Formula  Symmetry  measured  Method  Theoretical band gap [eV]
Ba6 F34 Mg11  P-1  -  HSE06  9.04
InSbSe  Pnma  -  G0W0 with spin-orbit coupling  1.36
lithium metaarsenate  C2/c  -  HSE06  5.41
C5 Ta5 Zr1  C2/m  -  PBEsol  0.00
Be2 Ge1 Pb1 Sb4  I-4  -  HSE06  0.00
H4 Mg1 Sr1  Cmc21  -  HSE06  3.71
As1 Ge1 P1 Zn1  I212121  -  r2SCAN  1.19
PbSnO4  P21212  -  r2SCAN+rVV10  0.54
Ag25 Bi3 O18  P-3  -  HSE06  1.06
O6 Pd3 Rb1  C2/m  -  HSE06  1.90
Sb1 Sn5 Te4  I4/mmm  -  optB86b-vdW  0.00
Ba3 Lu4 O9  R3  band gap 5.64 eV (powder, diffuse reflectance)  HSE06  5.03